Simulation summary

Sc₃InYN₅ (R3m, no. 160) / revTPSS (remark: doubtful: it includes the strain energy of another functional's geometry) / formation energy from the elements -1.49 eV per atom
Si₆Ge₅C (Cm, no. 8) / r2SCAN / formation energy from the elements 0.10 eV per atom
AsAlNSb (P3m1, no. 156) / PBE / formation energy from the elements 0.32 eV per atom
Ca4CrO6 (C2/c) / PBE+U / formation energy from the elements -2.99 eV per atom
HfWN₂ (P6̄m2, no. 187) / r²SCAN+rVV10 (remark: doubtful: it includes the strain energy of another functional's geometry) / formation energy from the elements -1.14 eV per atom
lanthanum scandium oxide (P3m1, no. 156) / PBE / formation energy from the elements -3.35 eV per atom
BaSrSn6 (Fm-3m) / PET-MAD-S 1.6 (machine-learned potential) / formation energy from the elements -0.36 eV per atom
BaMn₂As₄ (Fddd, no. 70) / PBE / formation energy from the elements -0.36 eV per atom
K2HfMoO6 (P4/mmm) / r2SCAN / formation energy from the elements -2.66 eV per atom
quartz (silicon(IV) oxide) (P3₂21, no. 154) / PBE (remark: doubtful: it includes the strain energy of another functional's geometry) / formation energy from the elements -2.76 eV per atom [experimental value: formation enthalpy -910.9 kJ/mol, or -3.147 eV/atom (low quartz (α-quartz), 298 K)]
Sn₂TeSe (Pmc2₁, no. 26) / rev-vdW-DF2 / formation energy from the elements -0.36 eV per atom
rhenium ditelluride (P6₃/mmc, no. 194) / rev-vdW-DF2 (remark: doubtful) / formation energy from the elements 0.21 eV per atom
Rb2CdHfTe4 (P-6m2) / LDA (remark: doubtful: it includes the strain energy of another functional's geometry) / formation energy from the elements -0.43 eV per atom
BeGeS3 (R3m) / PET-OMat-S (machine-learned potential) (remark: doubtful: it includes the strain energy of another functional's geometry) / formation energy from the elements -0.45 eV per atom
SbGaSe₂Te (Cm, no. 8) / optB88-vdW / formation energy from the elements -0.29 eV per atom
BaSrRu₂O₆ (Imm2, no. 44) / PW91 (remark: doubtful: it includes the strain energy of another functional's geometry) / formation energy from the elements -1.85 eV per atom
AgCo (P3m1, no. 156) / PBEsol / formation energy from the elements 0.26 eV per atom
Sr₂BiNbO₆ (Pmm2, no. 25) / MACE-MPA-0 (machine-learned potential) / formation energy from the elements -2.51 eV per atom
ZrTiPd2Si4 (Pm) / r2SCAN / formation energy from the elements -0.53 eV per atom
Li₂ScSbS₄ (C2/m, no. 12) / PBE / formation energy from the elements -1.22 eV per atom
Ni₄Ge₃As₉ (Cm, no. 8) / PBE / formation energy from the elements -0.17 eV per atom
rutile germanium(IV) oxide (P4₂/mnm, no. 136) / PW91 (remark: doubtful: it includes the strain energy of another functional's geometry) / formation energy from the elements -1.61 eV per atom [experimental value: formation enthalpy -580.1 kJ/mol, or -2.004 eV/atom (298.15 K)]
In3Sn (C2/m) / PBE (remark: doubtful: it includes the strain energy of another functional's geometry) / formation energy from the elements 0.03 eV per atom
BaCaCr₂O₆ (P4/mmm, no. 123) / PBE (remark: not the ground state; doubtful: it includes the strain energy of another functional's geometry) / formation energy from the elements -2.43 eV per atom
CuSn (R-3m) / revPBE (remark: doubtful: it includes the strain energy of another functional's geometry) / formation energy from the elements 0.16 eV per atom
molybdenum diboride (P6₃/mmc, no. 194) / LDA (remark: doubtful: it includes the strain energy of another functional's geometry) / formation energy from the elements -0.50 eV per atom [experimental value: MoB2 (phase not stated): formation enthalpy -0.332 eV/atom (298 K)]
Ru₂Cl₃Br₃ (Pm, no. 6) / r2SCAN (remark: doubtful: it includes the strain energy of another functional's geometry) / formation energy from the elements -0.66 eV per atom
VMoTe₂ (P3̄m1, no. 164) / PBE (remark: doubtful) / formation energy from the elements 0.01 eV per atom
Ni₃Au₃InSn (Pmm2, no. 25) / MACE-MPA-0 (machine-learned potential) / formation energy from the elements 0.13 eV per atom
WMoS6 (P4/mmm) / PBE / formation energy from the elements -0.02 eV per atom
diiridium phosphide (Fm3̄m, no. 225) / r2SCAN / formation energy from the elements -0.47 eV per atom
La₂Mn₃AuSi₄ (P4̄m2, no. 115) / PBE (remark: doubtful: it includes the strain energy of another functional's geometry) / formation energy from the elements -0.52 eV per atom